MgAg2GeS4 (space group I-4)
functional: SG4
conduction-band effective mass: 0.18 m0

Sc4S (space group R-3m), at 1 GPa
functional: LDA (VWN)
average DOS within approximately ±0.2 eV of the Fermi level: 1.396 states/eV per atom

tungsten diboride (WB2) (space group R-3m)
functional: HSE
V/N: 9 Å^3/atom
expt.: WB2 (P6/mmm): volume = 8.03 Å³/atom (diffraction)

gallium nitride (GaN) (space group P42/mnm)
functional: r²SCAN
a-axis lattice constant: 5.468 angstrom
lattice parameter c: 3.183 angstrom
crystallographic density Dx: 5.845 g/cm³
mean nearest-neighbour (NN) spacing: 1.916 angstrom
expt.: GaN (hexagonal, P63mc): density = 6.1 g/cm³ (293 K)

CoPtNi2N (space group P4/mmm)
functional: vdW-DF-cx
remark: not the ground state; doubtful: it includes the strain energy of another functional's geometry
formation energy from the elements: -0.1 eV atom⁻¹

ScIr2RhB2 (space group Cmmm)
functional: PET-OMat-S (machine-learned potential)
formation energy from the elements: -0.6 eV atom⁻¹

MgBeZn2Se4 (space group R3m)
functional: GGA-PBEsol
hole eff. mass (directional harmonic avg.): 0.348 m0
G_VRH: 25.66 GPa
E_VRH: 67.64 GPa
elastic modulus C11: 100.6 GPa
elastic modulus C12: 42.93 GPa

AlTe (space group I4/mcm)
functional: PET-OMat-S (machine-learned potential)
highest Γ-point phonon frequency of the simulation cell: 325.8 cm⁻¹